First-principles data

## Sr2CrNbO6 [C2/m], at a pressure of 4 GPa
PBEsol results
remark: not the ground state
average volume per atom: 12 Å³ per atom

## In4GaP4Bi [Imm2]
r²SCAN results
average volume per atom: 27 Å³ per atom

## MgBe2As2 [P-3m1]
vdW-DF2 results
average volume per atom: 17 Å³ per atom

## YTiNO2 [I212121]
MACE-MPA-0 (machine-learned potential) results
average volume per atom: 12 Å³ per atom

## CsBeAs [P-6m2]
r²SCAN results
average volume per atom: 26 Å³ per atom

## Ag2CdGeSeTe3 [Cm], -1% uniaxial strain along [100]
MACE-MPA-0 (machine-learned potential) results
average volume per atom: 32 Å³ per atom

## Cs6Te2SeS [P3]
r²SCAN results
average volume per atom: 48 Å³ per atom

## Heusler TiPd2Sn [Fm-3m]
PET-MAD-S 1.6 (machine-learned potential) results
average volume per atom: 17 Å³ per atom

## LaAgSn [F-43m]
MS2 results
average volume per atom: 28 Å³ per atom

## TiW3CN3 [Pmm2]
HSE06 results
average volume per atom: 10 Å³ per atom

## VIr3 [Pm-3m]
OFR2 results
average volume per atom: 14 Å³ per atom
experiment: volume = 13.83 Å³/atom (diffraction)

## Hf2Ti3Ir [R-3m]
HISS results
average volume per atom: 18 Å³ per atom

## In5GaAs3PSb2 [P1], (010) plane strained biaxially by -2.4%
PET-MAD-S 1.6 (machine-learned potential) results
average volume per atom: 28 Å³ per atom

## Rh2PdZn3 [P4/mmm]
r²SCAN results
average volume per atom: 13 Å³ per atom

## Ga2S3 (gallium(III) sulfide) [Imm2], (001) plane strained biaxially by +0.5%
LDA results
average volume per atom: 21 Å³ per atom
experiment: unstrained Ga2S3 (Cc): volume = 21.34 Å³/atom (294 K, diffraction)

## SrSn2Ge2 [P-3m1]
HSE12 results
average volume per atom: 28 Å³ per atom